DFT results

PBEsol predicts that rhombohedral AlIn$_{3}$Mg$_{2}$O$_{8}$ (R$\bar{3}$m, rhombohedral) has a volume of 12.0 Å³/atom. PBE gives manganese at the scandium position in MgAgAs-type AuScSn (1 of 8 replaced) (remark: doubtful: the moment doesn't fit the electron count, so bands are partly filled on this k-mesh) a M$_{tot}$ per cell of 4.222 Bohr magnetons and a maximum site-projected spin moment of 4.160 Bohr magnetons. PBE predicts that the (010) facet of orthorhombic AuCuIn$_{8}$ (C222, orthorhombic) (d$_{slab}$ = 6.1 Å) (remark: doubtful) has a D(E) averaged from about 0.2 eV below to about 0.2 eV above E$_{F}$ of 0.492 states/eV per atom. PET-MAD-S 1.6+D3(BJ) (machine-learned potential) gives Cu substituting for Au (2-fold site) in Au2P3 (C2/m) (1 in 12) an energy of substitution of 0.25 eV. PBE predicts that cubic Cd$_{3}$MgO$_{4}$ (Pm$\bar{3}$m, cubic) has a volume of 12.8 Å³/atom. PET-OMAD-S (machine-learned potential) gives rhombohedral B$_{6}$Hf$_{2}$Y (R$\bar{3}$m, rhombohedral) a Voigt–Reuss–Hill shear modulus of 192.2 GPa, an E$_{VRH}$ of 440.9 GPa, a maximum zone-centre phonon frequency ω$_{max}$ of the modelled cell of 753.2 1/cm, an energy of mixing ΔE$_{mix}$ (reference states: YB$_{2}$ and HfB$_{2}$, both in space group P6/mmm) of 7.651 meV per atom, a Hill-averaged Poisson ratio of 0.147 and a polycrystalline longitudinal sound velocity of 7.151 km/s. PBEsol predicts that the (11$\bar{2}$0) facet of trigonal AuIn$_{2}$Ni$_{2}$ (P3m1, trigonal) (d$_{slab}$ = 4.3 Å) has a work function φ of 4.49 eV. PBE predicts that the (010) facet of M-type O$_{4}$TaY (d$_{slab}$ = 5.5 Å) has a surface formation energy of 1.23 J/m2. PBE gives Zr substituting for Ti in CuTi2S4 (I41/amd) (1 in 8) (remark: doubtful) a D(E) averaged from about 0.4 eV below to about 0.4 eV above E$_{F}$ of 0.450 states/eV per atom. vdW-DF-C09 gives the (001) facet of monoclinic LaO$_{3}$Y (C2/m, monoclinic) (d$_{slab}$ = 22.9 Å) a CBM depth below vacuum of 1.35 eV. PBEsol gives the (010) surface of CuGaSSe (Cc) (7.7 Å film) a CBM depth below vacuum of 3.97 eV. In the lab, FeCu (alloy, Fm-3m) shows a saturation moment per atom of 1.162 μB (0 K, saturation magnetization). PBE gives FeCu (P4/mmm) a magnetization M of 1.38 μ_B/atom. PBEsol gives cubic AsIn$_{4}$Sb$_{3}$ (P$\bar{4}$3m, cubic) a bulk modulus B of 45 GPa. rev-vdW-DF2 predicts that Sn2SSe (P21/m) has a theoretical bandgap of 0.68 eV. PBEsol gives a neutral Ni-on-Si antisite (10-fold site) in CoNiSi4 (R-3m) (24-atom cell) a D(E) averaged from about 0.4 eV below to about 0.4 eV above E$_{F}$ of 0.349 states/eV per atom. PBEsol predicts that the (100) facet of α-ThSi2-type Si$_{2}$Sr (d$_{slab}$ = 6.6 Å) has an average nearest-neighbor distance ⟨d$_{NN}$⟩ of 2.591 Å, a geometric slab thickness excluding atomic radii of 4.392 Å and a shortest interatomic contact of 2.337 Å. PBEsol gives cubic C$_{3}$NNb$_{4}$ (Pm$\bar{3}$m, cubic) a ρ of 8.043 g/cc, an average nearest-neighbor distance ⟨d$_{NN}$⟩ of 2.216 Å, a lattice parameter along the a axis of 4.432 Å, a mean nearest-neighbour (NN) distance of carbon for a coordination number of 6 of 2.216 Å and a mean nearest-neighbour (NN) distance of nitrogen for a coordination number of 6 of 2.216 Å. LDA gives monoclinic CdMgMoO$_{8}$W (P2, monoclinic) a CBM effective mass of 1.97 m0. PBEsol gives magnesium at the copper position in hexagonal CaCuP (P6$_{3}$/mmc, hexagonal) (1 of 8 replaced) a D(E) averaged from about 0.4 eV below to about 0.4 eV above E$_{F}$ of 0.333 states/eV per atom. LDA gives C substituting for N in Mg2SnSiN4 (I-4) (1 in 16) (remark: doubtful: it includes the strain energy of another functional's geometry) an energy of substitution of 4.80 eV. PBE gives In4AlAs5 (R3m) a ΔH$_{f}$ of -0.27 eV per atom. PBE+D3 gives Cd substituting for Ga in InGaZnO4 (R3m) (1 in 4) (remark: doubtful: it includes the strain energy of another functional's geometry) an energy of substitution of 3.61 eV. PBEsol predicts that a neutral lithium vacancy (site 2 of 3) in cubic Li$_{2}$MgSi (P$\bar{4}$3m, cubic) (32-atom host supercell, chemical potentials taken from the elemental phases) has a defect formation energy of 0.74 eV. PBEsol predicts that rhombohedral LiNaO$_{6}$Ta$_{2}$ (R3, rhombohedral) (remark: doubtful) has a lattice constant c of 13.74 Å. PET-MAD-S 1.6 (machine-learned potential) predicts that zinc at the gallium position in monoclinic Al$_{3}$Ga$_{2}$P$_{5}$ (Cm, monoclinic) (1 of 6 replaced) has an energy of substitution of 0.68 eV. BLYP predicts that rhombohedral InN$_{5}$Sc$_{4}$ (R$\bar{3}$m, rhombohedral) has a Voigt–Reuss–Hill shear modulus of 120.8 GPa, an E$_{VRH}$ of 295.8 GPa, an elastic stiffness c11 of 367.8 GPa and an elastic stiffness c12 of 94.29 GPa. Measurements on N2OSi2 (Cmc21) find a volume of 11.76 Å³/atom (diffraction). r2SCAN gives sinoite (N$_{2}$OSi$_{2}$) a volume of 11.9 Å³/atom. PET-OMAD-S (machine-learned potential) predicts that the (11-20) surface of SnGe2SeTe2 (P3m1) (4.1 Å film) has a surface formation energy of 0.26 J/m2. PW91 gives hexagonal BiMn$_{2}$Sb (P$\bar{6}$m2, hexagonal) a D(E) averaged from about 0.2 eV below to about 0.2 eV above E$_{F}$ of 0.532 states/eV per atom, a spin polarisation of the electronic states near the Fermi level of 2.15 % and a maximum site-projected spin moment of 3.365 Bohr magnetons. In experiments on O2Sn (rutile, P42/mnm), the formation enthalpy is -580 kJ/mol. PBE gives pyrite-type O$_{2}$Sn a ΔH$_{f}$ of -1.51 eV per atom. LDA gives a neutral platinum vacancy (next to 4 S and 2 Se) in monoclinic Pt$_{3}$S$_{2}$Se$_{4}$ (C2/m, monoclinic) (periodic cell with 27 atoms) a D(E) averaged from about 0.4 eV below to about 0.4 eV above E$_{F}$ of 0.368 states/eV per atom. PBE gives the (100) facet of orthorhombic NaO$_{3}$Ta (Cmcm, orthorhombic) (d$_{slab}$ = 3.6 Å) an average nearest-neighbor distance ⟨d$_{NN}$⟩ of 1.988 Å, a geometric slab thickness excluding atomic radii of 2.466 Å and a shortest interatomic contact of 1.877 Å.